First-principles data

Calculations on NaLi7O4 (R-3m) with PBE yield a volume of 13 Å3/atom.

Calculations on zincblende GaBi (F-43m) (at 4 GPa) with PET-OMAD-S (machine-learned potential) yield a volume of 29 Å3/atom.

With rigid-ion Morse (force field), we obtain for beta-quartz GeO2 (P6222) a volume of 17 Å3/atom. Experimentally, GeO2 (P42/mnm) has a volume of 9.23 Å³/atom (diffraction).

Calculations on V3Os3GeSi2 (Ima2) with PBE yield a volume of 14 Å3/atom.

With PBEsol, we obtain for spinel CuRh4FeS8 (F-43m) a volume of 16 Å3/atom.

With PBEsol, we obtain for MgTiS3 (Cm) a volume of 19 Å3/atom.

With PBEsol, we obtain for La2Sn2O7 (Fd-3m) a volume of 14 Å3/atom.

Calculations on rocksalt InN with vdW-DF-cx yield a volume of 13 Å3/atom. As measured, InN (P63mc) has a volume of 15.39 Å³/atom (diffraction).

Calculations on SnSTe (F-43m) with PBEsol yield a volume of 28 Å3/atom.

Calculations on EuPbTe2 (R-3m) with PBE yield a volume of 36 Å3/atom.

With PBE, we obtain for HfSiC2 (P3m1) a volume of 13 Å3/atom.

Calculations on GaAlSb2 (Pmc2_1) with PBEsol yield a volume of 29 Å3/atom.

Calculations on MnCo3 (R-3m) (-1% biaxial strain in the (0001) plane) with PBEsol yield a volume of 11 Å3/atom.

With PBE, we obtain for GeS (R3m) a volume of 21 Å3/atom. As measured, GeS (Pnma) has a volume of 20.48 Å³/atom (diffraction).

With Buckingham (force field), we obtain for rutile (TiO2) (+3.6% biaxial strain in the (001) plane) a volume of 11 Å3/atom. Experiment gives unstrained TiO2 (P42/mnm) a volume of 10.40 Å³/atom (diffraction).

With PBEsol, we obtain for CdCuS2 (P3m1) a volume of 20 Å3/atom.

Calculations on Cs3As (P6_3/mmc) with r2SCAN yield a volume of 47 Å3/atom. In experiments on Cs3As (P63cm), the volume is 46.77 Å³/atom (293 K, diffraction).

With EAM (force field), we obtain for L12 NiAu3 a volume of 16 Å3/atom.

With r2SCAN+D3(BJ), we obtain for wurtzite InP a volume of 25 Å3/atom. When InP (F-43m) is measured, the volume is 25.27 Å³/atom (diffraction).

Calculations on ZrTa2N3 (I4/mmm) with SevenNet-0 (machine-learned potential) yield a volume of 12 Å3/atom.

With PBEsol, we obtain for Zr2TaNbSi4 (P2/m) a volume of 18 Å3/atom.

Calculations on cubic SrTiO3 (at 4.5 GPa) with PBEsol yield a volume of 12 Å3/atom. In the lab, SrTiO3 (Pm-3m) at ambient pressure shows a volume of 11.85 Å³/atom (diffraction).

Calculations on CoPtSi2 (P4mm) with PET-OMat-S (machine-learned potential) yield a volume of 13 Å3/atom.

With LDA, we obtain for YNiSb (F-43m) a volume of 20 Å3/atom. In experiments on it, the volume is 20.96 Å³/atom (diffraction).

With PBE+D3(BJ), we obtain for InSb-I (-1% uniaxial strain along [001]) a volume of 35 Å3/atom. Experimentally, unstrained InSb (F-43m) has a volume of 33.85 Å³/atom (diffraction).

With rev-vdW-DF2, we obtain for SbI3 (P6_3) (-2.4% uniaxial strain along [11-20]) a volume of 41 Å3/atom. When unstrained SbI3 (R-3) is measured, the volume is 42.20 Å³/atom (diffraction).

Calculations on LiBiO3 (R-3) with LDA yield a volume of 12 Å3/atom.

With PET-OMAD-S (machine-learned potential), we obtain for HfZr2N3 (C2/m) a volume of 12 Å3/atom.

Calculations on Ba2HfZrO6 (P4/mmm) (at 1.5 GPa) with PBEsol yield a volume of 14 Å3/atom.

With MACE-MPA-0 (machine-learned potential), we obtain for NaBaZrBiO6 (P4/nmm) a volume of 15 Å3/atom.

Calculations on RbGaH4 (I-4m2) with PBEsol yield a volume of 16 Å3/atom.

With PBEsol, we obtain for AuInCr4S8 (F-43m) (spins ferromagnetic) a volume of 18 Å3/atom.